Calculated properties

hexagonal MoSe4Te4W3 in P-6m2, substitutional niobium on the molybdenum site (Nb_Mo), 1 out of 4
functional: r²SCAN+rVV10
lattice parameter along the a axis: 3.432 Å
unit cell dimension c: 27.20 Å
doped-site bond distance d_avg, averaged over the 6 nearest neighbours: 2.585 Å
volumetric strain based on volume per atom: 0.215 %

tetragonal AsAuZr4 in P4/mcc, substitutional titanium on the zirconium site (Ti_Zr), 1 out of 16
functional: r2SCAN meta-GGA
lattice parameter along the a axis: 6.635 Å
unit cell dimension c: 5.530 Å
doped-site bond distance d_avg, averaged over the 5 nearest neighbours: 2.823 Å
volumetric strain based on volume per atom: -1.030 %

monoclinic As5Ga4In in Cm, substitutional germanium on the arsenic site (Ge_As) (site 4 of 5), 1 out of 15
functional: r2SCAN meta-GGA
lattice parameter along the a axis: 13.50 Å
b: 4.063 Å
unit cell dimension c: 9.965 Å
doped-site bond distance d_avg, averaged over the 4 nearest neighbours: 2.460 Å
volumetric strain based on volume per atom: 0.055 %

Sn6SiO8 in I-4m2
functional: r2SCAN meta-GGA
lattice parameter along the a axis: 7.326 Å
unit cell dimension c: 10.36 Å

tetragonal Al2Nb2Ti in P4/mbm, substitutional hafnium on the titanium site (Hf_Ti), 1 out of 6
functional: r2SCAN meta-GGA
lattice parameter along the a axis: 7.047 Å
unit cell dimension c: 3.453 Å
doped-site bond distance d_avg, averaged over the 14 nearest neighbours: 3.093 Å
volumetric strain based on volume per atom: 0.816 %

α-CN2Sr in Pnma
functional: HSE06 hybrid DFT
lattice parameter along the a axis: 12.49 Å
b: 3.975 Å
unit cell dimension c: 5.406 Å
lab value: a = 12.41, b = 3.963, c = 5.389 Å (single crystal, single-crystal X-ray diffraction, on the paper's own axes)

trigonal Bi4CuTe7 in P-3m1, substitutional germanium on the bismuth site (Ge_Bi) (site 2 of 2), 1 out of 12
functional: r²SCAN+D3(BJ)
lattice parameter along the a axis: 4.272 Å
unit cell dimension c: 23.92 Å
doped-site bond distance d_avg, averaged over the 6 nearest neighbours: 3.023 Å
volumetric strain based on volume per atom: -1.778 %

CsClF6 in R-3m, S substituting for Cl, 1 in 4
functional: r2SCAN meta-GGA
lattice parameter along the a axis: 5.674 Å
unit cell dimension c: 14.94 Å
doped-site bond distance d_avg, averaged over the 6 nearest neighbours: 1.579 Å
volumetric strain based on volume per atom: -1.113 %

tetragonal GaPd2SnSr in P4/nmm
functional: r2SCAN meta-GGA
lattice parameter along the a axis: 4.660 Å
unit cell dimension c: 10.04 Å
density ρ: 7.452 g/cm^3
average nearest-neighbor distance: 2.772 Å
closest atom–atom distance: 2.543 Å

monoclinic AgNi3Ru2 in Pm
functional: DFT (PBEsol)
lattice parameter along the a axis: 2.552 Å
b: 4.259 Å
unit cell dimension c: 7.065 Å
density ρ: 10.69 g/cm^3
average nearest-neighbor distance: 2.507 Å
average distance between Ni and its 12 nearest neighbours: 2.595 Å

monoclinic Ga4N3P in Pm, substitutional arsenic on the nitrogen site (As_N) (site 3 of 3), 1 out of 12
functional: r2SCAN meta-GGA
lattice parameter along the a axis: 5.555 Å
b: 3.393 Å
unit cell dimension c: 5.921 Å
doped-site bond distance d_avg, averaged over the 4 nearest neighbours: 2.350 Å
volumetric strain based on volume per atom: 4.195 %

orthorhombic Pd3Ru3Ta2 in Pmmm, substitutional platinum on the palladium site (Pt_Pd) (next to 2 Pd, 6 Ru and 4 Ta), 1 out of 12
functional: r2SCAN meta-GGA
lattice parameter along the a axis: 3.890 Å
b: 4.000 Å
unit cell dimension c: 7.598 Å
doped-site bond distance d_avg, averaged over the 12 nearest neighbours: 2.757 Å
volumetric strain based on volume per atom: 0.085 %

orthorhombic CMo2 in Pbcn, substitutional nitrogen on the carbon site (N_C), 1 out of 8
functional: r2SCAN meta-GGA
lattice parameter along the a axis: 4.736 Å
b: 6.052 Å
unit cell dimension c: 5.199 Å
doped-site bond distance d_avg, averaged over the 6 nearest neighbours: 2.109 Å
volumetric strain based on volume per atom: -0.251 %

trigonal Ca3Ni2Sb4Zn2 in P-3m1
functional: r2SCAN meta-GGA
lattice parameter along the a axis: 4.329 Å
unit cell dimension c: 16.17 Å

monoclinic Al4As8Ga3In in Pm
functional: r2SCAN meta-GGA
lattice parameter along the a axis: 6.989 Å
b: 4.039 Å
unit cell dimension c: 13.31 Å

MgCd2Se3 in C2/m
functional: r2SCAN meta-GGA
lattice parameter along the a axis: 13.18 Å
b: 3.974 Å
unit cell dimension c: 11.25 Å

CoPt4 in I4/mmm
functional: r2SCAN meta-GGA
lattice parameter along the a axis: 2.725 Å
unit cell dimension c: 19.57 Å

Zr5Ti3N8 in P4/mmm, Nb substituting for Zr (site 3 of 3), 20% Nb
functional: r2SCAN meta-GGA
lattice parameter along the a axis: 3.153 Å
unit cell dimension c: 17.77 Å
doped-site bond distance d_avg, averaged over the 6 nearest neighbours: 2.255 Å
volumetric strain based on volume per atom: -1.494 %

cubic Cu3Ir4O12 in Im-3
functional: r2SCAN meta-GGA
lattice parameter along the a axis: 7.360 Å

monoclinic Ge3Si5Sn2 in Cm
functional: r2SCAN meta-GGA
lattice parameter along the a axis: 13.42 Å
b: 4.039 Å
unit cell dimension c: 9.902 Å

tetragonal In2SSn in I-42d, substitutional germanium on the tin site (Ge_Sn), 1 out of 8
functional: r2SCAN meta-GGA
lattice parameter along the a axis: 6.208 Å
unit cell dimension c: 12.72 Å
doped-site bond distance d_avg, averaged over the 4 nearest neighbours: 2.638 Å
volumetric strain based on volume per atom: -1.400 %

AlB2-type Si2Y
functional: r2SCAN meta-GGA
lattice parameter along the a axis: 4.079 Å
unit cell dimension c: 3.982 Å
lab value: a = 3.83, c = 4.14 Å (diffraction)

orthorhombic O7RuY3 in C2221
functional: r2SCAN meta-GGA
remark: not the ground state
lattice parameter along the a axis: 7.410 Å
b: 10.41 Å
unit cell dimension c: 7.364 Å

Cs3ReO4 in I-42m, Ba substituting for Cs (site 1 of 2), 1 in 12
functional: r2SCAN meta-GGA
lattice parameter along the a axis: 6.673 Å
unit cell dimension c: 8.358 Å
doped-site bond distance d_avg, averaged over the 4 nearest neighbours: 2.802 Å
volumetric strain based on volume per atom: -3.340 %